Calculated properties

crystal; space group; case; expt.; theory; volume [A^3/atom]
tetragonal Sr2SbBr; P4/mmm; -; -; SOGGA; 34.2
cubic Zr6In2N; Fm-3m; -; -; r2SCAN-L; 20.3
BiP3; R3; -; -; MACE-MPA-0 (machine-learned potential); 24.2
tetragonal BaMoO4; -; -; volume 16.67 Å³/atom (298 K, diffraction); r2SCAN+SOC; 16.8
Zn3Y; Pm-3m; -; Zn3Y (Pnma): volume 18.62 Å³/atom (diffraction); rev-vdW-DF2; 19.0
tetragonal BeAg2GeTe4; I-42m; -; -; hybrid DFT (HSE06); 28.8
orthorhombic KRb3BrCl3F4; Amm2; -; -; SevenNet-l3i5 (machine-learned potential); 26.5
monoclinic Tl2SnPbS3; Cm; -; -; PET-MAD-S 1.6 (machine-learned potential); 28.3
rhombohedral In4AlAsSb4; R3m; -; -; AM05; 32.5
cubic Fr2LuInI6; Fm-3m; -; -; PET-MAD-S 1.6 (machine-learned potential); 49.6
monoclinic Y4HfZrN6; C2/m; (001) in-plane biaxial strain of -2.4%; -; HSEsol+SOC; 12.7
double perovskite MgLa2GeO6; -; -; -; hybrid DFT (HSE06); 11.7
trigonal MgZnO2; P3m1; -; -; DFT (PBEsol); 11.9
monoclinic In3Se2S2; C2/m; -; -; DFT-LDA; 22.8
orthorhombic Ta2NbTiN4; Pmm2; -; -; hybrid DFT (HSE06); 10.4
tetragonal Li2LaAlO4; I-42m; -; -; r2SCAN+D3(BJ)-ATM; 11.1
trigonal W2S3Te; P3m1; ε_[11-20] = +2%, uniaxial; -; rVV10; 20.6
cubic W; Im-3m; -; volume 15.85 Å³/atom (diffraction); EAM (force field); 15.8
rhombohedral ZnMg3S3Se; R3m; (11-20) in-plane biaxial strain of +1.5%; -; SevenNet-l3i5+D3(BJ) (machine-learned potential); 22.7
tetragonal Nb3Mn2Ag; P4/mmm; -; -; SevenNet-0 (machine-learned potential); 16.0
Y2AlInI8; P-1; -; -; rVV10; 41.6
2H-WSe2; P63/mmc; -; volume 20.15 Å³/atom (diffraction); r2SCAN+rVV10+SOC; 20.7
triclinic AgZnGaTe3; P1; -; -; DFT-LDA; 28.7
LaYAuZn; P4mm; -; -; LAK; 26.1
tetragonal Cs2MgPbTe4; I-42m; -; -; TPSS; 41.0
rhombohedral SrTaN2; R-3m; -; -; DFT (r2SCAN); 13.2
rhombohedral Zn3S2Se; R3m; -; -; DFT (r2SCAN); 20.6
tetragonal Ti4CuAg; P4/mmm; -; -; DFT (r2SCAN); 16.1
tetragonal CaAuCd3; I4mm; -; -; DFT (PBEsol); 23.2
tetragonal Ti2Pt2NiCuAl2; P-4m2; under 5 GPa; -; DFT (PBEsol); 13.6
trigonal Ge3SeTe2; P3m1; (0001) in-plane biaxial strain of +2.4%; -; hybrid DFT (HSE06); 26.6
tetragonal Sr2ScAgF8; I4/mmm; -; -; hybrid DFT (HSE06); 14.7